Simulation summary

Q: What does r²SCAN give for Ti3Ni4Sb4 (I-42m) (at 300 K)?
A: The κ<sub>L</sub> along a is 11 W/m-K, the lattice thermal conductivity along [010] is 11 W/m-K and the lattice part of the thermal conductivity along c is 11 W/m-K.

Q: What does r²SCAN give for CoCr2SeS3 (Imm2) (at 600 K)?
A: The κ<sub>L</sub> along a is 8.2 W/m-K, the lattice thermal conductivity along [010] is 8.3 W/m-K and the lattice part of the thermal conductivity along c is 7.6 W/m-K.

Task: estimate the r²SCAN result for Nd<sub>3</sub>MnGaS<sub>7</sub> (P6<sub>3</sub>, hexagonal) (T = 600 K).
Answer: κ<sub>L</sub> along a 0.88 W/m-K, lattice thermal conductivity along [010] 0.88 W/m-K and lattice part of the thermal conductivity along c 1.3 W/m-K

Task: estimate the r²SCAN+rVV10 result for Pt2GeO6 (C2/m) (at 600 K).
Answer: phonon thermal conductivity (κ<sub>ph</sub>) 26 W/m-K, lattice contribution to thermal conductivity in the isotopically pure limit 26 W/m-K, phonon thermal conductivity for a grain size of 100 nm 16 W/m-K, lattice contribution to the thermal diffusivity 8.0 mm²/s, constant-volume heat capacity 3.28 MJ/(m³ K) and heat-capacity-weighted relative anharmonic linewidth (% of phonon frequency) 1.5

Task: estimate the r²SCAN result for Ga5P3Se2S (Pmm2) (at 300 K).
Answer: phonon thermal conductivity (κ<sub>ph</sub>) 17 W/m-K, lattice contribution to thermal conductivity in the isotopically pure limit 18 W/m-K, phonon thermal conductivity for a grain size of 100 nm 7.3 W/m-K, lattice contribution to the thermal diffusivity 9.9 mm²/s, constant-volume heat capacity 1.69 MJ/(m³ K) and heat-capacity-weighted relative anharmonic linewidth (% of phonon frequency) 0.65

Task: estimate the r²SCAN result for Ca3Al2O6 (I4/mmm) (at 600 K).
Answer: phonon thermal conductivity (κ<sub>ph</sub>) 4.1 W/m-K, lattice contribution to thermal conductivity in the isotopically pure limit 4.1 W/m-K, phonon thermal conductivity for a grain size of 100 nm 3.8 W/m-K, lattice contribution to the thermal diffusivity 1.2 mm²/s, constant-volume heat capacity 3.33 MJ/(m³ K) and heat-capacity-weighted relative anharmonic linewidth (% of phonon frequency) 6.3

Task: estimate the r²SCAN result for Cs2Li2TiO4 (P-1) (at 300 K).
Answer: phonon thermal conductivity (κ<sub>ph</sub>) 1.0 W/m-K, lattice contribution to thermal conductivity in the isotopically pure limit 1.1 W/m-K, phonon thermal conductivity for a grain size of 100 nm 0.90 W/m-K, lattice contribution to the thermal diffusivity 0.54 mm²/s, constant-volume heat capacity 1.94 MJ/(m³ K) and heat-capacity-weighted relative anharmonic linewidth (% of phonon frequency) 5.6

Q: What does r²SCAN give for SmZrF<sub>7</sub> (P2<sub>1</sub>, monoclinic) (T = 300 K)?
A: The phonon thermal conductivity (κ<sub>ph</sub>) is 1.0 W/m-K, the lattice contribution to thermal conductivity in the isotopically pure limit is 1.0 W/m-K, the phonon thermal conductivity for a grain size of 100 nm is 0.98 W/m-K, the lattice contribution to the thermal diffusivity is 0.45 mm²/s, the constant-volume heat capacity is 2.20 MJ/(m³ K) and the heat-capacity-weighted relative anharmonic linewidth (% of phonon frequency) is 7.9.

Task: estimate the r²SCAN+rVV10 result for MgMnTe<sub>2</sub> (P-4m2, tetragonal) (T = 300 K).
Answer: phonon thermal conductivity (κ<sub>ph</sub>) 10 W/m-K, lattice contribution to thermal conductivity in the isotopically pure limit 11 W/m-K, phonon thermal conductivity for a grain size of 100 nm 4.1 W/m-K, lattice contribution to the thermal diffusivity 8.5 mm²/s, constant-volume heat capacity 1.22 MJ/(m³ K) and heat-capacity-weighted relative anharmonic linewidth (% of phonon frequency) 1.0

Q: What does r²SCAN give for Ba2SrIrO6 (C2/m) (at 300 K)?
A: The phonon thermal conductivity (κ<sub>ph</sub>) is 1.1 W/m-K, the lattice contribution to thermal conductivity in the isotopically pure limit is 1.1 W/m-K, the phonon thermal conductivity for a grain size of 100 nm is 1.0 W/m-K, the lattice contribution to the thermal diffusivity is 0.50 mm²/s, the constant-volume heat capacity is 2.19 MJ/(m³ K) and the heat-capacity-weighted relative anharmonic linewidth (% of phonon frequency) is 5.3.

Task: estimate the r²SCAN result for Y<sub>5</sub>Ge<sub>3</sub> (P6<sub>3</sub>/mcm, hexagonal) (T = 600 K) (remark: metallic, and in good metals electrons carry most of the heat; by r2SCAN, their part is 5.9 W/(m K) at 300 K; the lattice part leaves out scattering by electrons, so may be too high).
Answer: phonon thermal conductivity (κ<sub>ph</sub>) 1.9 W/m-K, lattice contribution to thermal conductivity in the isotopically pure limit 1.9 W/m-K, phonon thermal conductivity for a grain size of 100 nm 1.6 W/m-K, lattice contribution to the thermal diffusivity 1.2 mm²/s, constant-volume heat capacity 1.63 MJ/(m³ K) and heat-capacity-weighted relative anharmonic linewidth (% of phonon frequency) 2.1

Task: estimate the r²SCAN result for Na<sub>2</sub>SnO<sub>3</sub> (C2/c, monoclinic) (T = 600 K).
Answer: κ<sub>L</sub> along a 3.1 W/m-K, lattice thermal conductivity along [010] 3.4 W/m-K and lattice part of the thermal conductivity along c 2.0 W/m-K

Q: What does r²SCAN give for Ti2GeSi (P21/m) (at 600 K) (remark: metallic, and in good metals electrons carry most of the heat; by r2SCAN, their part is 27 W/(m K) at 300 K; the lattice part leaves out scattering by electrons, so may be too high)?
A: The phonon thermal conductivity (κ<sub>ph</sub>) is 8.5 W/m-K, the lattice contribution to thermal conductivity in the isotopically pure limit is 8.8 W/m-K, the phonon thermal conductivity for a grain size of 100 nm is 6.4 W/m-K, the lattice contribution to the thermal diffusivity is 3.3 mm²/s, the constant-volume heat capacity is 2.61 MJ/(m³ K) and the heat-capacity-weighted relative anharmonic linewidth (% of phonon frequency) is 1.1.

Task: estimate the r²SCAN result for SrMg2Al2N4 (Cm) (at 300 K).
Answer: phonon thermal conductivity (κ<sub>ph</sub>) 13 W/m-K, lattice contribution to thermal conductivity in the isotopically pure limit 13 W/m-K, phonon thermal conductivity for a grain size of 100 nm 8.1 W/m-K, lattice contribution to the thermal diffusivity 5.5 mm²/s, constant-volume heat capacity 2.39 MJ/(m³ K) and heat-capacity-weighted relative anharmonic linewidth (% of phonon frequency) 0.90

Task: estimate the r²SCAN+rVV10 result for Ba<sub>2</sub>SnSb<sub>2</sub> (Cmc2<sub>1</sub>, orthorhombic) (T = 600 K).
Answer: κ<sub>L</sub> along a 0.86 W/m-K, lattice thermal conductivity along [010] 0.49 W/m-K and lattice part of the thermal conductivity along c 0.49 W/m-K

Q: What does r²SCAN+rVV10 give for hexagonal LaCl<sub>3</sub> (T = 300 K)?
A: The phonon thermal conductivity (κ<sub>ph</sub>) is 2.7 W/m-K, the lattice contribution to thermal conductivity in the isotopically pure limit is 2.7 W/m-K, the phonon thermal conductivity for a grain size of 100 nm is 2.0 W/m-K, the lattice contribution to the thermal diffusivity is 1.8 mm²/s, the constant-volume heat capacity is 1.49 MJ/(m³ K) and the heat-capacity-weighted relative anharmonic linewidth (% of phonon frequency) is 2.1.

Task: estimate the r²SCAN result for alpha-Mg2V2O7 (P21/c) (at 300 K).
Answer: phonon thermal conductivity (κ<sub>ph</sub>) 6.9 W/m-K, lattice contribution to thermal conductivity in the isotopically pure limit 6.9 W/m-K, phonon thermal conductivity for a grain size of 100 nm 4.4 W/m-K, lattice contribution to the thermal diffusivity 2.7 mm²/s, constant-volume heat capacity 2.53 MJ/(m³ K) and heat-capacity-weighted relative anharmonic linewidth (% of phonon frequency) 1.4

Q: What does r²SCAN give for CuCo4GaS8 (F-43m) (at 300 K)?
A: The phonon thermal conductivity (κ<sub>ph</sub>) is 21 W/m-K, the lattice contribution to thermal conductivity in the isotopically pure limit is 21 W/m-K, the phonon thermal conductivity for a grain size of 100 nm is 8.5 W/m-K, the lattice contribution to the thermal diffusivity is 9.1 mm²/s, the constant-volume heat capacity is 2.29 MJ/(m³ K) and the heat-capacity-weighted relative anharmonic linewidth (% of phonon frequency) is 0.54.

Q: What does r²SCAN give for ZnSeO<sub>3</sub> (P2<sub>1</sub>/c, monoclinic) (T = 600 K)?
A: The κ<sub>L</sub> along a is 1.6 W/m-K, the lattice thermal conductivity along [010] is 1.4 W/m-K and the lattice part of the thermal conductivity along c is 1.5 W/m-K.

Measurements on Mg3Sb2 (P-3m1) find a thermal conductivity of 1.55 W/(m K) (single crystal, in the basal plane, steady state below 300 K) and a thermal conductivity of 1.4 W/(m K) (300 K, lattice part, undoped p-type, approximate).
Task: estimate the r²SCAN+rVV10 result for Mg<sub>3</sub>Sb<sub>2</sub> (P-3m1, trigonal) (T = 300 K).
Answer: κ<sub>L</sub> along a 1.6 W/m-K, lattice thermal conductivity along [010] 1.6 W/m-K and lattice part of the thermal conductivity along c 1.6 W/m-K

Task: estimate the r²SCAN result for Ca<sub>3</sub>AlN<sub>3</sub> (Cmce, orthorhombic) (T = 300 K).
Answer: κ<sub>L</sub> along a 3.5 W/m-K, lattice thermal conductivity along [010] 5.3 W/m-K and lattice part of the thermal conductivity along c 4.5 W/m-K

Q: What does r²SCAN give for SrNiC<sub>2</sub> (Amm2, orthorhombic) (T = 600 K)?
A: The κ<sub>L</sub> along a is 5.3 W/m-K, the lattice thermal conductivity along [010] is 7.6 W/m-K and the lattice part of the thermal conductivity along c is 8.3 W/m-K.

Q: What does r²SCAN+U give for CaNi3(P2O7)2 (P21/c) (at 600 K)?
A: The κ<sub>L</sub> along a is 2.0 W/m-K, the lattice thermal conductivity along [010] is 1.9 W/m-K and the lattice part of the thermal conductivity along c is 2.0 W/m-K.

Task: estimate the r²SCAN result for Cu<sub>2</sub>CdSnSeS<sub>3</sub> (Cm, monoclinic) (T = 300 K).
Answer: κ<sub>L</sub> along a 5.9 W/m-K, lattice thermal conductivity along [010] 5.2 W/m-K and lattice part of the thermal conductivity along c 5.2 W/m-K

Task: estimate the r²SCAN result for Cu<sub>2</sub>HgSiSe<sub>2</sub>S<sub>2</sub> (C2, monoclinic) (T = 300 K).
Answer: κ<sub>L</sub> along a 1.2 W/m-K, lattice thermal conductivity along [010] 1.4 W/m-K and lattice part of the thermal conductivity along c 1.6 W/m-K

Task: estimate the r²SCAN result for KLi<sub>3</sub>B<sub>4</sub>O<sub>8</sub> (R-3, rhombohedral) (T = 300 K).
Answer: phonon thermal conductivity (κ<sub>ph</sub>) 2.2 W/m-K, lattice contribution to thermal conductivity in the isotopically pure limit 2.2 W/m-K, phonon thermal conductivity for a grain size of 100 nm 1.7 W/m-K, lattice contribution to the thermal diffusivity 0.91 mm²/s, constant-volume heat capacity 2.40 MJ/(m³ K) and heat-capacity-weighted relative anharmonic linewidth (% of phonon frequency) 3.1

Q: What does r²SCAN give for PtSi<sub>3</sub>P<sub>2</sub> (P1, triclinic) (T = 300 K)?
A: The κ<sub>L</sub> along a is 27 W/m-K, the lattice thermal conductivity along [010] is 30 W/m-K and the lattice part of the thermal conductivity along c is 28 W/m-K.

Task: estimate the r²SCAN+U result for schafarzikite-type MnSb<sub>2</sub>O<sub>4</sub> (T = 300 K).
Answer: phonon thermal conductivity (κ<sub>ph</sub>) 2.8 W/m-K, lattice contribution to thermal conductivity in the isotopically pure limit 2.8 W/m-K, phonon thermal conductivity for a grain size of 100 nm 2.2 W/m-K, lattice contribution to the thermal diffusivity 1.4 mm²/s, constant-volume heat capacity 2.04 MJ/(m³ K) and heat-capacity-weighted relative anharmonic linewidth (% of phonon frequency) 2.5

Q: What does r²SCAN+rVV10 give for MgZnSe<sub>2</sub> (Pna2<sub>1</sub>, orthorhombic) (T = 300 K)?
A: The κ<sub>L</sub> along a is 11 W/m-K, the lattice thermal conductivity along [010] is 11 W/m-K and the lattice part of the thermal conductivity along c is 12 W/m-K.

Q: What does r²SCAN give for Mn3Pd5 (Cmmm) (at 600 K) (remark: metallic, and in good metals electrons carry most of the heat; by PBEsol, their part is 81 W/(m K) at 300 K; the lattice part leaves out scattering by electrons, so may be too high)?
A: The κ<sub>L</sub> along a is 2.7 W/m-K, the lattice thermal conductivity along [010] is 2.7 W/m-K and the lattice part of the thermal conductivity along c is 2.5 W/m-K.

Q: What does r²SCAN give for MgRh2IrO6 (R3) (at 300 K)?
A: The κ<sub>L</sub> along a is 23 W/m-K, the lattice thermal conductivity along [010] is 23 W/m-K and the lattice part of the thermal conductivity along c is 20 W/m-K.

Task: estimate the r²SCAN result for ScRhTe (F-43m) (at 300 K).
Answer: phonon thermal conductivity (κ<sub>ph</sub>) 13 W/m-K, lattice contribution to thermal conductivity in the isotopically pure limit 13 W/m-K, phonon thermal conductivity for a grain size of 100 nm 7.7 W/m-K, lattice contribution to the thermal diffusivity 6.9 mm²/s, constant-volume heat capacity 1.90 MJ/(m³ K) and heat-capacity-weighted relative anharmonic linewidth (% of phonon frequency) 0.49